YbCu3Fe4O12 (Im-3): theory against experiment

### Volume
| source | value | notes |
|---|---|---|
| r²SCAN+U | 9.95 Å³/atom | calculated |
| lab | 9.75 Å³/atom | 300 K, diffraction |